| Formula | Symmetry | System | Method | Remark | Volume [Å³ per atom] | measured |
|---|---|---|---|---|---|---|
| anatase titania | I41/amd, tetragonal | - | PBEsol | - | 11.3 | volume = 11.36 Å³/atom (diffraction) |
| ordered PtIn1.5Ga0.5 | P-4m2, tetragonal | - | PBEsol | - | 20.6 | - |
| Hf1 O6 Sn1 Sr2 | P4/m, tetragonal | at 8 GPa | CHGNet 0.3.0+D3(BJ) (machine-learned potential) | - | 13.0 | - |
| LaLuO3 | P3m1 | - | MACE-MPA-0+D3(BJ) (machine-learned potential) | - | 14.2 | - |
| Hf1 Si4 Ta3 | Pmm2, orthorhombic | - | PET-MAD-S 1.6 (machine-learned potential) | doubtful: it relaxed to a cell whose proportions differ from the given one's by over 8% | 16.4 | - |
| Ag1 Al1 | P-6m2, hexagonal | +0.8% uniaxial strain along [0001] | PBEsol | - | 16.4 | unstrained Ag1 Al1 (R-3m): volume = 17.18 Å³/atom (diffraction) |
| N4 Nb1 Ti2 V1 | R3m, rhombohedral | - | TPSS | - | 9.7 | - |
| Ga4 Zn1 | Ccce, orthorhombic | - | r²SCAN | doubtful | 18.5 | - |
| manganese monoxide | R-3m, rhombohedral | - | rigid-ion Morse (force field) | doubtful | 10.9 | MnO (Fm-3m): volume = 10.99 Å³/atom (diffraction) |
| Al1 Bi1 La2 O6 | P4/mmm, tetragonal | - | PBE | - | 14.4 | - |
| Bi1 In1 O2 | P4mm, tetragonal | - | MACE-MPA-0 (machine-learned potential) | - | 19.5 | - |
| ScInO3 | Cm | - | SevenNet-l3i5 (machine-learned potential) | - | 13.1 | - |
| C1 Fe1 Mn2 Sn1 | P4/mmm, tetragonal | +1.5% uniaxial strain along [100] | CHGNet 0.3.0 (machine-learned potential) | - | 12.0 | - |
| Al2 La1 Lu1 O6 | Imm2, orthorhombic | - | SevenNet-0 (machine-learned potential) | - | 10.7 | - |
| ordered Al0.5In0.5GaO3 | Cm, monoclinic | - | PBEsol | - | 11.0 | - |
| Al3 C4 Nb2 | P63/mmc, hexagonal | - | PBEsol | - | 11.1 | - |